{"formula": "CaPbO₂S", "sg": "P4mm", "xc": "SevenNet-l3i5 (machine-learned potential)", "bulk modulus [GPa]": 53}
{"formula": "Cd2OS", "sg": "P3m1", "case": "at 1.5 GPa", "xc": "SevenNet-l3i5 (machine-learned potential)", "average volume per atom [Å3/atom]": 20.8}
{"formula": "bixbyite indium sesquioxide", "xc": "DFT-r2SCAN", "lowest Γ-point phonon frequency excluding acoustic modes (imaginary reported as negative) [cm⁻¹]": 98.11, "one-third of the trace of the high-frequency dielectric tensor": 4.317, "static refractive index n(0) averaged over directions": 2.078, "birefringence Δn (ne − no)": 0.000, "measured": "electronic permittivity = 3.95, refractive index = 2.093 (at 589.3 nm, minimum-deviation prism)"}
{"formula": "Sn2GeSi", "sg": "Fmm2", "xc": "PET-MAD-S 1.6 (machine-learned potential)", "bulk modulus [GPa]": 51}
{"formula": "Ba₃AsCl₃", "sg": "Pm3̄m", "xc": "N12", "average volume per atom [Å3/atom]": 37.4}
{"formula": "Bi₃AlTe₆", "sg": "R3m", "xc": "DFT (LDA)", "stiffness matrix element C33 [GPa]": 46.67, "stiffness matrix element C44 [GPa]": 17.67, "ν (Hill average)": 0.315}
{"formula": "La4Pt4I3Br", "sg": "Cm", "xc": "rVV10", "remark": "doubtful", "electron effective mass m* [mₑ]": 1.33}
{"formula": "Bi₂O₂Se (bismuth oxyselenide)", "sg": "I4/mmm", "case": "+2% biaxial strain in the (100) plane", "xc": "DFT-r2SCAN", "remark": "without LO-TO splitting", "maximum zone-center phonon frequency (no LO-TO splitting) [cm⁻¹]": 425}
{"formula": "CaCdSi₂N₄", "sg": "I4̄", "xc": "SevenNet-0 (machine-learned potential)", "bulk modulus [GPa]": 145}
{"formula": "Ba₂PdLi", "sg": "R3m", "xc": "TPSS", "density of states N(E) averaged over approximately EF ± 0.2 eV [states/eV per atom]": 0.980, "average electron speed at the Fermi level [10⁵ m/s]": 2.758}
{"formula": "SiSn", "sg": "R3̄m", "case": "-1% uniaxial strain along [0001]", "xc": "LAK", "density of states N(E) averaged over approximately EF ± 0.2 eV [states/eV per atom]": 0.140}
{"formula": "MnCo₂Pd", "sg": "P4mm", "xc": "vdW-DF-cx", "density of states N(E) averaged over approximately EF ± 0.2 eV [states/eV per atom]": 0.804, "average electron speed at the Fermi level [10⁵ m/s]": 2.895, "spin polarization ratio near the Fermi energy [%]": -34.17, "largest on-site spin moment [Bohr magnetons]": 3.377}